Crystal, Symmetry, System, observed, Method, Remark, Result
TiZrN2, P4/mmm, "neutral N vacancy (next to 2 Ti and 4 Zr), 32-atom cell, from the pure elements", -, MACE-MPA-0 (machine-learned potential), -, formation energy 2.86 eV
Mg5Zn2O7, I4/mmm, "Ga substituting for Mg (site 1 of 3), 10% Ga", -, DFT (PBE), -, lattice constant a 3.036 Å; lattice constant c 30.31 Å; mean distance from the doped site to its 6 nearest neighbours 2.182 Å; change in volume per atom 2.151 %
SbScSeTe₂, -, "neutral V(Te) (next to 3 Sc) in a sheet, 35-atom simulation cell, with respect to the elemental phases", -, DFT (PBEsol), -, formation energy 2.62 eV
C₂K₂Pt (112̄0), "P3̄m1, No. 164", film 5.2 angstroms in thickness, -, PET-MAD-S 1.6 (machine-learned potential), -, surface energy 0.34 J/m2
AgIn₄Ni (100), "I422, No. 97", film 13.3 angstroms in thickness, -, DFT (PBEsol), -, density of states within about 0.2 eV of the Fermi level 0.470 states/eV per atom
S₂Ta, -, atomically thin sheet, -, r2SCAN meta-GGA, -, lattice constant a 3.385 Å; height between the outermost atoms 3.026 Å
HgTe₂Zn (112̄0), "P3m1, No. 156", film 9.0 angstroms in thickness, -, DFT (PBEsol), doubtful: it includes the strain energy of another functional's geometry, surface energy 0.18 J/m2
SnHgS2, R3m, -, -, DFT-LDA, -, calculated band gap 0.18 eV
monoclinic Ga₂S₃, -, -, "formation enthalpy -516 kJ/mol (298 K, thermochemical tables)", DFT (PBEsol), doubtful: it includes the strain energy of another functional's geometry, formation energy -0.70 eV/atom
BiSbTe₃, "R3m, No. 160", "atomically thin sheet, 3-layer stack", -, revPBE+D3(BJ), doubtful, electron affinity 4.34 eV
CoFe, "Pm3̄m, No. 221", -, ordered moment 2.9 μB (for Fe), DFT (PBE), -, density of states within about 0.2 eV of the Fermi level 0.723 states/eV per atom; mean Fermi velocity 3.470 10⁵ m/s; spin polarisation near the Fermi level -62.65 %; largest spin moment on one atom 2.723 μB
AuPt₇, "Fm3̄m, No. 225", -, -, PW91, -, density of states within about 0.4 eV of the Fermi level 1.259 states/eV per atom
GeO₄Sn (100), "Cmmm, No. 65", film 12.9 angstroms in thickness, -, RPBE, -, ionization energy 7.70 eV
GeN₈SiSn₄, "Pm, No. 6", -, -, DFT (PBEsol), -, bulk modulus 126 GPa
Cd₃Hg₂MgTe₈Zn₂, "C2, No. 5", -, -, PBEsol+D3(BJ), -, calculated band gap 0.88 eV
ZrSnSe4, P2/m, under -3% of biaxial strain in the (100) plane ({0001} on the underlying hexagonal axes), -, PBE+D3(BJ), doubtful, density of states within about 0.4 eV of the Fermi level 0.223 states/eV per atom
O₄TiZr (001), "P2₁, No. 4", film 15.4 angstroms in thickness, -, r²SCAN+rVV10, doubtful: it includes the strain energy of another functional's geometry, surface energy 2.67 J/m2
CdGeN2, R3m, "(11-20) surface, 10.0 Å film", -, DFT (PBE), -, surface energy 0.47 J/m2
AlAs₂In₂P, "Cm, No. 8", -, -, rSCAN, -, hole mass (harmonic mean over directions) 0.147 m_e
Si₄TiW, "F222, No. 22", "neutral V(Si) (next to 5 Si, 3 Ti and 2 W), 36-atom simulation cell, with respect to the elemental phases", -, r2SCAN meta-GGA, -, formation energy 1.41 eV
L12 Ag₃Mg (111), -, film 7.1 angstroms in thickness, -, revPBE, doubtful: it includes the strain energy of another functional's geometry, surface energy 0.62 J/m2
NbP, P-6m2, "(11-20) surface, 11.5 Å film", -, r2SCAN meta-GGA, -, density of states within about 0.2 eV of the Fermi level 0.426 states/eV per atom
Ni₂PdPtRu₂Si₃, "Amm2, No. 38", -, -, DFT (PBEsol), -, density 10.28 g/cm³; mean distance to the nearest neighbour 2.308 Å; lattice constant a 3.711 Å; lattice constant b 10.27 Å; lattice constant c 5.982 Å; mean distance from Pd to its 11 nearest neighbours 2.690 Å
In₂SeTe, "R3m, No. 160", "atomically thin sheet, 3-layer stack", -, r²SCAN+D3(BJ), -, mean electron effective mass 0.15 m_e